Simulation summary

Task: estimate the GGA-PBEsol result for a (0001) slab of Ce2O3 (approx. thickness 12 Å, S instead of the outermost O).
Answer: net magnetization 0.37 μB/atom

Task: estimate the DFT-LDA result for BaSrTi2O6 (#225).
Answer: Γ-point frequency of the computational cell's topmost phonon branch 804.9 cm⁻¹

Task: estimate the revPBE+D3(BJ) result for the (010) BaSr surface (#65) (10.1 Å thick film).
Answer: calculated band gap 0.00 eV

Q: What does MACE-MPA-0 (machine-learned potential) give for Ti2CO (#166)?
A: The K0 is 213 GPa.

Q: What does GGA-PBEsol give for Sc3Al2N5 (#12)?
A: The mh* (harmonic average over directions) is 0.422 mₑ.

Task: estimate the GGA-PBE result for the (001) Ni3Sn4 surface (#12) (15.3 Å thick film).
Answer: electronic DOS in a window of about ±0.2 eV centered on the Fermi energy 0.589 states/eV per atom

Q: What does GGA-PBE give for the (110) Heusler MnNi2Si surface (6.0 Å thick film)?
A: The average nearest-neighbor distance ⟨dNN⟩ is 2.411 Å, the film thickness (nucleus to nucleus) is 4.426 Å and the shortest interatomic distance is 2.357 Å.

Q: What does GGA-PBEsol give for Li2Si (R-3m)?
A: The lattice parameter a is 4.333 Å and the unit cell dimension c is 18.43 Å.

Q: What does GGA-PBE give for nitrogen on the oxygen site (site 1 of 4) in CdZnSnO4 (#26) (12.5% N doping)?
A: The lattice parameter a is 3.288 Å, the lattice parameter b is 5.307 Å, the unit cell dimension c is 10.99 Å, the average distance from the dopant site to its 3 nearest neighbors is 2.170 Å and the volumetric strain based on volume per atom is 1.709 %.

Q: What does HSE06@PBE give for the (101) surface of stishovite (SiO2) (P42/mnm) (11.3 Å film)?
A: The ionization potential (IP) is 8.39 eV.
In experiments on SiO2 (amorphous), the ionisation energy is 9.4 eV.

Task: estimate the GGA-PBE result for RuNiSi4 (P4/mmm).
Answer: lattice parameter a 3.881 Å, unit cell dimension c 5.679 Å, ρ 5.282 g/cm³, average nearest-neighbor distance ⟨dNN⟩ 2.375 Å and shortest interatomic distance 2.360 Å

Task: estimate the PET-OMat-S+D3(BJ) (machine-learned potential) result for Sc5AlN6 (#10).
Answer: shear modulus (VRH average) 155.6 GPa, modulus of elasticity (Hill average) 375.3 GPa, Poisson's ratio (Voigt–Reuss–Hill average) 0.206, vL (polycrystal) 9.870 km s⁻¹, isotropic aggregate VS 6.006 km s⁻¹ and elastic-constant Debye temperature TD 894.4 K

Q: What does GGA-PBEsol give for a neutral antimony monovacancy in SrZn2Sb2 (#164) (30 atoms per supercell, pure elements as reference)?
A: The ΔEf is 2.21 eV.

Q: What does GGA-PBEsol give for Cs2PdPt2S4 (C2/m) (remark: doubtful)?
A: The static k value is 9.8.

Task: estimate the rev-vdW-DF2 result for the (010) HfPtSi surface (#62) (5.9 Å thick film) (remark: doubtful: it includes the strain energy of another functional's geometry).
Answer: surface energy 2.52 J/m²

Q: What does GGA-PBE give for a two-dimensional crystal of Ge2TeSe?
A: The ΔE_mix vs. isostructural 2D GeSe and 2D GeTe is 6.869 meV/atom.

Task: estimate the r²SCAN result for MgCd3SnSiO8 (#160).
Answer: average volume per atom 12.2 Å^3/atom

Task: estimate the DFT-LDA result for a (11-20) slab of Y2C (around 7 Å in thickness).
Answer: electronic DOS in a window of about ±0.2 eV centered on the Fermi energy 0.930 states/eV per atom

Q: What does PBE+D3(BJ) give for arsenic on the sulfur site (site 2 of 4) in WMo3S4Se4 (#156) (25% As doping)?
A: The calculated width of the largest electronic gap close to EF is 0.206 eV and the calculated occupied-unoccupied gap is 0.000 eV.

Q: What does GGA-PBE give for the (100) PdNiB surface (#31) (7.7 Å thick film)?
A: The calculated band gap is 0.00 eV.

Task: estimate the DFT-LDA result for CrB-type NiB.
Answer: electronic DOS in a window of about ±0.2 eV centered on the Fermi energy 0.283 states/eV per atom and mean carrier speed at the Fermi energy 4.583 10⁵ m/s

Q: What does r2SCAN+D3(BJ) give for sulfur on the selenium site (3-fold site) in laitakarite (Bi4Se3) (site fraction 1/12) (remark: doubtful: it includes the strain energy of another functional's geometry)?
A: The substitutional energy is 0.02 eV.

Q: What does MACE-MPA-0 (machine-learned potential) give for MnCoSeTe (#156)?
A: The shear modulus (VRH average) is 27.61 GPa, the modulus of elasticity (Hill average) is 72.29 GPa, the elastic stiffness coefficient c11 is 102.2 GPa, the elastic stiffness coefficient c12 is 48.12 GPa, the elastic stiffness coefficient c13 is 47.94 GPa and the elastic stiffness coefficient c33 is 80.03 GPa.

Q: What does GGA-PBE give for the (11-20) surface of MgZnO2 (R3m) (4.9 Å film)?
A: The EA is 3.47 eV.

Q: What does DFT-LDA give for ZnSiCS (#160)?
A: The electronic DOS in a window of about ±0.2 eV centered on the Fermi energy is 0.221 states/eV per atom and the mean carrier speed at the Fermi energy is 3.411 10⁵ m/s.

Q: What does GGA-PBEsol give for the (11-20) WSiC2 surface (#186) (7.7 Å thick film)?
A: The surface energy is 2.17 J/m².

Task: estimate the r²SCAN result for bcc K.
Answer: average volume per atom 76.1 Å^3/atom
As measured, it has a volume of 75.62 Å³/atom (diffraction).

Q: What does vdW-DF-cx give for ScTaPt2Ga2 (#26)?
A: The electronic DOS in a window of about ±0.4 eV centered on the Fermi energy is 0.630 states/eV per atom.

Q: What does HSE06@PBE give for the (100) surface of YTaO4 (P21) (5.1 Å film)?
A: The ionization potential (IP) is 7.91 eV.

Q: What does GGA-PBE give for Hf substituting for V in LuVS4 (I41/amd) (1 in 6) (remark: doubtful: it includes the strain energy of another functional's geometry)?
A: The substitutional energy is -0.36 eV.

Q: What does GGA-PBE give for a neutral boron monovacancy (site 2 of 5) in GaB5N5P (#156) (48 atoms per supercell, pure elements as reference)?
A: The ΔEf is 3.68 eV.

Task: estimate the rev-vdW-DF2 result for a two-dimensional crystal of FeI2 (#164) (2 layers thick).
Answer: electronic DOS in a window of about ±0.2 eV centered on the Fermi energy 1.105 states/eV per atom, degree of spin polarisation around EF -96.61 % and maximum local spin moment 3.361 Bohr magnetons